Calculated properties

## LaMnSi in P4/nmm, tetragonal
GGA-PBEsol results
enthalpy of formation: -0.48 eV per atom

## lanthanum yttrium oxide (LaYO3) in Ibca, orthorhombic, (101) face
r²SCAN results
surface energy: 1.07 J/m²

## Ta4NiGa in P4/nbm, (221) surface, no spin
r²SCAN results
work function Φ: 4.18 eV

## tetragonal β-bismuth oxide
r²SCAN+rVV10 results
shear modulus of elasticity: 34 GPa
E-modulus: 80 GPa
measured: Bi2O3 (β (tetragonal)): Young's modulus = 90 GPa (490 nm film on fused quartz, (021) oriented, nanoindentation)

## Cs2Mo3O10 in C2/c, monoclinic
r²SCAN+U results
bulk modulus K: 21 GPa

## Pr3OsSi(133) slab in Fmmm, orthorhombic
r²SCAN results
work function Φ: 2.94 eV

## magnesium orthovanadate (Mg3V2O8) in Cmce, orthorhombic, (130) face
r²SCAN results
VBM depth below vacuum: 7.67 eV

## potassium tetrafluoroferrate(III) (KFeF4) in Cmcm, orthorhombic
r²SCAN+U results
bulk modulus K: 50 GPa

## Föppl-structure lithium peroxide
r²SCAN+rVV10 results
mean atomic volume: 7.9 A^3/atom
measured: volume = 8.37 Å³/atom (diffraction)

## VAl in Cmmm, orthorhombic
r²SCAN results
mean atomic volume: 14.5 A^3/atom

## VWO4(001) slab in Pbcn, orthorhombic
r²SCAN results
work function Φ: 4.72 eV

## Ra2HCl2F in P4/nmm, tetragonal
the RPA on formation and cohesion (on r²SCAN's orbitals) results
RPA formation energy: -2.64 eV per atom
atomisation energy per atom within the random phase approximation (RPA): 4.00 eV per atom

## Hf2AlB6 in P6/mmm, hexagonal
r²SCAN results
bulk modulus K: 228 GPa

## RhZn in Pm-3m, cubic
r²SCAN results
shear modulus of elasticity: 84 GPa
E-modulus: 220 GPa

## uranyl divanadate (U2V2O11) in P2_1/c, monoclinic
r²SCAN results
total magnetic moment per atom: 0.00 μB/atom

## ordered ZnTe0.5S0.5 in Cm, monoclinic
r²SCAN results
mean atomic volume: 23.8 A^3/atom

## MnGaB in Cmmm, orthorhombic
PBEsol+DMFT at 600 K with a fixed double counting results
smaller of the magnetic-ion shares of the valence and conduction band edge states in DMFT, taken as 0 when no gap exists or a wide band sets it: 0.00 %
average long-lived magnetic moment of the Mn atoms from DMFT: 0.93 μ_B

## Ti5O2(22-1) slab in C2/c, monoclinic
r²SCAN results
surface energy: 2.03 J/m²

## Cu2ZnSnSe2S2 in Fmm2
r²SCAN results
density: 5.17 g/cm^3
decomposition energy (negative if stable): 21 meV per atom
E_coh per atom: 3.45 eV per atom

## ordered Mg0.5Hg0.5Te in R3m, rhombohedral
AFQMC on cohesion (against r²SCAN) results
AFQMC correction to the cohesive energy: 0.07 eV per atom

## Li3RhAl4(001) slab in I4/mmm, tetragonal
r²SCAN results
surface energy: 1.08 J/m²

## Mg2Rh3Si in R-3m, (01-12) surface
r²SCAN results
work function Φ: 4.24 eV

## YCoAl2 in Cmcm, orthorhombic
r²SCAN+DMFT at 600 K with a fixed double counting results
smaller of the magnetic-ion shares of the valence and conduction band edge states in DMFT, taken as 0 when no gap exists or a wide band sets it: 0.00 %

## SrGe2 in Pnma, (001) surface
r²SCAN results
surface energy: 0.49 J/m²

## La2Mn3IrSi4(001) slab in P-4m2, tetragonal
r²SCAN results
surface energy: 1.48 J/m²

## La3Ge2Si2 in C2/m, monoclinic, compare: mixture
PBEsol against the same mixture relaxed again results
ΔE vs. competing-phase mixture (PBEsol): -2 meV per atom

## AgBi in P6_3/mmc, hexagonal
r²SCAN+rVV10 results
enthalpy of formation: 0.12 eV per atom

## Li2FeTi3O8 in R3m, rhombohedral
r²SCAN results
largest atom-resolved magnetic moment: 3.35 μ_B
saturation magnetization: 0.00 T
abs((N_↑ − N_↓)/(N_↑ + N_↓)) at E_F: 0.00 %
energy by which FM order is favored over the best competing order: -8 meV per magnetic atom

## ordered Mg0.125Zn0.875O in Cm, monoclinic
r²SCAN results
density: 5.36 g/cm^3
decomposition energy (negative if stable): 12 meV per atom
E_coh per atom: 3.96 eV per atom

## Ti5P3(10-12) slab in P6_3/mcm, hexagonal
r²SCAN results
surface energy: 1.61 J/m²

## Ni5GeO4(BO3)2 in Pnma, orthorhombic
r²SCAN+U results
density: 5.46 g/cm^3
decomposition energy (negative if stable): -25 meV per atom

## NiMnF6 in R-3, rhombohedral, transition: Curie
r²SCAN+U fit to orders results
Curie temperature T_C in the mean-field approximation (energy-mapping method): 63 K
Weiss constant from a fit to ordered spin states: 60 K
magnon bandwidth from energy mapping: 27 meV
spin stiffness D (fit to magnetic orderings): 26 meV Å²
measured: Curie-Weiss temperature = 44 K (LiSbF6 type)